Simulation summary

[SevenNet-l3i5+D3(BJ) (machine-learned potential)] Bi2OS2 in C2/m: cell volume per atom = 22.0 Å3/atom
[r2SCAN+D3(BJ)-ATM] Au4In3Sb in Pmm2, no. 25: cell volume per atom = 21.2 Å3/atom
[PET-OMat-S (machine-learned potential)] Co3NiCu2 in P-6m2, no. 187: cell volume per atom = 11.1 Å3/atom
[DFT (r2SCAN)] MgTiIrGa in F-43m, no. 216: cell volume per atom = 14.9 Å3/atom
[DFT (r2SCAN)] SrMgCu2Ga2 in P-3m1, no. 164: cell volume per atom = 19.5 Å3/atom
[SevenNet-0 (machine-learned potential)] NdSb2O4I in P4/mmm: cell volume per atom = 18.4 Å3/atom
[WC] Ba2Pd2SeS3 in Pm, no. 6: cell volume per atom = 25.8 Å3/atom
[DFT (r2SCAN)] La2InGe2 in P4/mbm, no. 127: cell volume per atom = 26.6 Å3/atom
[MACE-MPA-0 (machine-learned potential)] Ag4Zn in C2/m, no. 12: cell volume per atom = 17.4 Å3/atom
[DFT (PBEsol)] SrAu2Sn2 in P21/m, no. 11: cell volume per atom = 24.6 Å3/atom
[hybrid DFT (HSE06)] YCuSTe in P21/c, no. 14: cell volume per atom = 21.6 Å3/atom
[DFT (r2SCAN)] PbO2 in Pnma, no. 62: cell volume per atom = 13.4 Å3/atom; vs measured: PbO2 (P42/mnm): volume 13.88 Å³/atom (diffraction)
[hybrid DFT (HSE06)] Pb3SnSe2Te2 in Cm, no. 8: cell volume per atom = 31.5 Å3/atom
[DFT (r2SCAN)] Rb2RhF6 in P-3m1, no. 164: cell volume per atom = 16.1 Å3/atom
[DFT (PBEsol)] Y3Mn4Sn4 in Immm, no. 71: cell volume per atom = 20.7 Å3/atom
[DFT (r2SCAN)] Y5P4S in I4/m, no. 87: cell volume per atom = 22.6 Å3/atom
[rVV10] GeSiS3 in P21/c, no. 14: cell volume per atom = 23.4 Å3/atom
[PET-OMat-S (machine-learned potential)] Pd3Au3Ag3In5Sn in R3, no. 146: cell volume per atom = 20.8 Å3/atom
[DFT-LDA] Pb2ZrSnO6 in R3, no. 146: cell volume per atom = 13.4 Å3/atom
[hybrid DFT (HSE06)] Pt2SnGeSe2 in P21, no. 4: cell volume per atom = 19.5 Å3/atom
[vdW-DF2] Hf3Zr2MnGaSb2 in Amm2, no. 38: cell volume per atom = 22.8 Å3/atom
[DFT (r2SCAN)] BaSrAg2AsSb in Imm2: cell volume per atom = 28.4 Å3/atom
[PET-OMAD-S (machine-learned potential)] Ga5PNAs2Sb in Cm, no. 8: cell volume per atom = 20.3 Å3/atom
[DFT (r2SCAN)] Fe2Pd12ZnHg in I4/mmm, no. 139: cell volume per atom = 14.9 Å3/atom
[DFT (PBEsol)] W2Mo2NbCrC6 in Cm (remark: doubtful: it relaxed to a cell whose proportions differ from the given one's by over 8%): cell volume per atom = 10.1 Å3/atom
[hybrid DFT (HSE06)] Sr5Nb4O15 in P-3m1, no. 164: cell volume per atom = 13.3 Å3/atom; vs measured: Sr5Nb4O15 (P-3c1): volume 13.30 Å³/atom (293 K, diffraction)
[r2SCAN+D3(BJ)-ATM] Y3PtZn3Si2 in P-62m, no. 189: cell volume per atom = 19.0 Å3/atom
[PET-OMat-S (machine-learned potential)] CdHg3Se4 in I-42m, no. 121: cell volume per atom = 30.6 Å3/atom
[PET-OMat-S (machine-learned potential)] Ba2As3P3 in Cm, no. 8: cell volume per atom = 27.4 Å3/atom
[DFT (PBEsol)] Bi3SbTe6 in P21/m: cell volume per atom = 34.2 Å3/atom
[WC] cubic CdO2 in Pa-3: cell volume per atom = 12.5 Å3/atom
[rVV10] Pt2PdTe6 in P-31m, no. 162: cell volume per atom = 26.5 Å3/atom